Calculated properties

At the SCAN0 level, NaCl-type CdS (+3% biaxial strain in the (111) plane, other dimensions held) shows a calculated smallest direct gap of 3.161 eV. In the lab, unstrained CdS (hexagonal, P63mc) shows a band gap of 2.42 eV. According to PBEsol, Ta2Nb7 in C2/m (+2% biaxial strain in the (100) plane, other dimensions held) has a lowest optical phonon at the zone centre (negative if imaginary) of 66.86 cm⁻¹. According to HSE06+BSE, NaInGeF6 in P312 has a binding energy of the lowest direct exciton of 1.022 eV, an energy of the lowest bright exciton of 3.978 eV and a refractive index at 589 nm with excitons of 1.757. According to LDA, InGa2AlSb4 in Amm2 has a volume of 29.4 Å³ per atom. According to PBEsol, In5Al3N8 in Cm has a volume of 13.4 Å³ per atom. At the HSE06 level, CaCoS2O8 in C2/m shows a magnetic moment of 0.25 μB per atom. According to B3LYP, cubic Mg2Si has a calculated band gap of 1.29 eV. In the lab, Mg2Si (Fm-3m) shows a band gap of 0.78 eV (optical indirect gap). At the PBEsol level, MgSc2SnN4 in I-42m (remark: without LO-TO splitting) shows a highest zone-center phonon of 628 cm⁻¹. According to r2SCAN, CuInGa4Se8 in P-42m has a hole mass (harmonic mean over directions) of 1.139 m_e. At the PET-OMAD-S (machine-learned potential) level, SnGe3 in P-4m2 shows a volume of 25.6 Å³ per atom. At the PBEsol level, MgNbCo2 in P4/mmm (on the lattice of MgNbPt2) (remark: doubtful) shows a mean Fermi velocity of 3.011 10⁵ m/s. According to r2SCAN, MgCd3Se4 in P-43m has a mean electronic relative permittivity of 5.764, a long-wavelength refractive index (mean over directions) of 2.401 and a birefringence (extraordinary less ordinary index) of 0.000. According to bond-order (force field), CdTe (+3.38% shear strain between [001] and [110]) has an energy relative to the unstrained cell of 2.400 meV/atom and a shear stress of 0.667 GPa. At the MACE-MPA-0 (machine-learned potential) level, Nb3Co2In3 in P-62m shows a bulk modulus of 141 GPa. According to PET-MAD-S 1.6 (machine-learned potential), Cs4CuAg3Po4 in I-42m has a formation energy of -0.59 eV per atom. According to PBEsol, L12 Ni3Al (+1.6% biaxial strain in the (001) plane) has a lowest optical phonon at the zone centre (negative if imaginary) of 201.0 cm⁻¹.